At the r2SCAN+U level, Sr₆Ca₂CoFe₇O₂₄ (Cmm2, no. 35) shows a heat of formation of -2.2 eV/atom.
At the r2SCAN+rVV10 level, the strontium tin telluride Sr₂SnTe₃ (Immm, no. 71) shows a heat of formation of -1.4 eV/atom.
At the r2SCAN level, CuAgAuIn (F-43m) shows a heat of formation of 0.0 eV/atom.
According to r2SCAN+rVV10, Cs3Lu2Cl9 (R-3c) has a heat of formation of -2.6 eV/atom.
According to r2SCAN, the lanthanum vanadium sulfide LaVS₃ (Pnma, no. 62) has a heat of formation of -1.9 eV/atom.
According to r2SCAN, intermetallic YPd₂Pt₃ (P6/mmm, no. 191) has a heat of formation of -0.7 eV/atom.
According to r2SCAN, intermetallic Fe₅Ni₄ (I4/mmm, no. 139) has a heat of formation of 0.0 eV/atom.
At the r2SCAN level, intermetallic Cu₅Au₆Zn (P2/m, no. 10) shows a heat of formation of -0.1 eV/atom.
According to r2SCAN, intermetallic MgPdIn₂ (Cmcm, no. 63) has a heat of formation of -0.4 eV/atom.
According to r2SCAN+rVV10, the bismuth iodide Bi₉I₂ (P2₁/m, no. 11) has a heat of formation of -0.1 eV/atom.
According to r2SCAN, CsAl(SeO₄)₂ (P3̄, no. 147) has a heat of formation of -1.5 eV/atom.
According to r2SCAN+rVV10, the thallium platinum uranium selenide TlPtUSe₃ (Cmcm, no. 63) has a heat of formation of -0.9 eV/atom.
At the r2SCAN+rVV10 level, the potassium cerium actinium sulfide K₃CeAc₂S₆ (C2/m, no. 12) shows a heat of formation of -2.2 eV/atom.
According to r2SCAN+rVV10, the potassium sodium tin antimonide KNa₄SnSb₃ (P2₁/c, no. 14) has a heat of formation of -0.5 eV/atom.
At the r2SCAN+rVV10 level, C₁₂H₈CuIN₂ (P1̄, no. 2) shows a heat of formation of 0.0 eV/atom.
At the r2SCAN level, CaAg2 (Cmcm) shows a heat of formation of -0.3 eV/atom. When CaAg2 (Imma) is measured, the formation enthalpy is -72 kJ/mol (by solution calorimetry).
According to r2SCAN, the yttrium cobalt gallium silicide Y₃CoGa₃Si₂ (P6̄2m, no. 189) has a heat of formation of -0.7 eV/atom.
According to r2SCAN, RbV₂SbO₈ (Pnma, no. 62) has a heat of formation of -2.3 eV/atom.
According to r2SCAN, the yttrium gallium selenide Y₅GaSe₄ (I4/m, no. 87) has a heat of formation of -1.8 eV/atom.
At the r2SCAN level, ScZr2AlN (P4/mmm) shows a heat of formation of -1.0 eV/atom.
At the r2SCAN level, intermetallic Pd₆AuAl₂ (Fmmm, no. 69) shows a heat of formation of -0.6 eV/atom.
According to r2SCAN+rVV10, the cesium nickel rhodium sulfide Cs₂Ni₂RhS₄ (Fmmm, no. 69) has a heat of formation of -0.9 eV/atom.
According to r2SCAN, CaScCu2 (P4/mmm) has a heat of formation of -0.1 eV/atom.
According to r2SCAN, AcCmZr₂O₇ (Imma, no. 74) has a heat of formation of -3.7 eV/atom.